First-principles data

At the SevenNet-0 (machine-learned potential) level, VO2 (space group I4/mmm) (+1% uniaxial strain along [001]) shows a volume per atom of 24.8 Å³ per atom. Experiment gives unstrained VO2 (P21/c) a volume of 9.84 Å³/atom (diffraction).
At the RPBE level, Mo2BaAs2 (space group No. 139) shows a volume per atom of 23.1 Å³ per atom.
According to PBEsol, Zn2GaIn3O8 (space group R-3m) has a volume per atom of 12.2 Å³ per atom.
At the PBEsol level, Hg7S6Se (space group Imm2) shows a volume per atom of 26.0 Å³ per atom.